{"formula": "germanium selenide", "case": "2D slab", "xc": "DFT-PBEsol", "remark": "doubtful", "electron affinity [eV]": 3.48}
{"formula": "MgZnO2", "sg": "R3m", "case": "+2.4% biaxial strain in the (0001) plane", "measured": "MgZnO2 (alloy, P63mc): band gap 4.5 eV (film)", "xc": "PBE0", "calculated min. direct gap [eV]": 3.991}
{"formula": "zirconium tetraiodide", "sg": "P2/c", "case": "-2.4% uniaxial strain along [100]", "xc": "PBE+D3(BJ)", "calculated min. direct gap [eV]": 1.792}
{"formula": "Zr2InTe3", "sg": "P-3m1", "xc": "DFT-PBE", "formation energy [eV per atom]": -0.59}